Calculated properties

According to PW91, NaAgS in No. 62 (at 2 GPa) (remark: doubtful: the gap is so narrow that the bands may be crossed or inverted) has a calculated VBM–CBM gap of 0.14 eV.
According to LDA (VWN), a 2D form of VReS4 (ε_biax = -2% in plane) has a calculated VBM–CBM gap of 1.40 eV.
At the GGA-PBE level, Ta2Nb3N5 in No. 187 (-1.5% (0001) biaxial strain) shows a calculated VBM–CBM gap of 0.00 eV.
According to PBE+U, cubic PbHfO3 has a calculated VBM–CBM gap of 2.42 eV. Experimentally, PbHfO3 (perovskite, Pbam) has a band gap of 3.4 eV (optical measurement).
According to r2SCAN+rVV10, ZrMoO4 in P21 has a calculated VBM–CBM gap of 0.00 eV.
According to GW (G0W0 from PBE), SrTiO3 in No. 160 (+2.25% (11-20) biaxial strain, out-of-plane dimension fixed) (remark: doubtful: the cells may differ in a second way, such as a distortion that only some of them made, so their differences needn't come from the stated change) has a calculated VBM–CBM gap of 4.00 eV. Measurements on unstrained SrTiO3 (cubic perovskite) find a band gap of 3.25 eV (indirect).
According to HSE06, pyrite TiO2 has a calculated VBM–CBM gap of 2.79 eV. When TiO2 (phase not stated) is measured, the band gap is 3.0 eV (298 K).
According to LDA, TaNbN2 in P-6m2 (+2% biaxial strain in the (0001) plane) has a calculated VBM–CBM gap of 0.00 eV.
According to PBEsol+D3, K3ClBr2 in No. 187 (P-6m2 ordering, 19% unlike pairs) has a calculated VBM–CBM gap of 4.30 eV.
At the LDA (VWN) level, FeCoNi2 in R-3m (-1.5% biaxial strain in the (0001) plane, other dimensions held) shows a calculated VBM–CBM gap of 0.00 eV.
According to WC, Ga4Al2P3Sb3 in No. 115 has a calculated VBM–CBM gap of 0.18 eV.
According to GGA-PBEsol, CdMnS2 in No. 12 has a calculated VBM–CBM gap of 0.48 eV. As measured, Mn0.5Cd0.5S (alloy) has an optical gap of 2.24 eV (powder, direct-gap plot, (αhν)^2, diffuse reflectance Tauc plot).